DFT results

Formula  Symmetry  Theory  Theoretical band-gap energy [eV]  experiment
Cl3CsSr  Imma  r²SCAN  5.9  -
CrNiP2  P6_3/mmc  r²SCAN  0.0  -
Al2B2BaO7  R32  HSE06  6.4  optical gap = 6.19 eV
Ba2MnIF5  Immm  r²SCAN  4.2  -
LiSc2NbO6  Pmn21  r²SCAN  3.9  -
Ba2Nb3O10Rb  P4/mmm  evGW0  3.4  -
ThCr2Si2-type BaP2Zn2  -  HSE06  0.5  -
orthorhombic BaCu2Se2  -  HSE06 with spin-orbit coupling  1.6  band gap = 1.63 eV (diffuse reflectance)
Mn7Ni2Sb8  Cm  r²SCAN  0.0  -
O6Se2Th  C2/m  HSE06  6.1  -
BeF6NaY  P-6  HSE06  9.1  -
O7STi2  Pna2_1  HSE06  5.2  -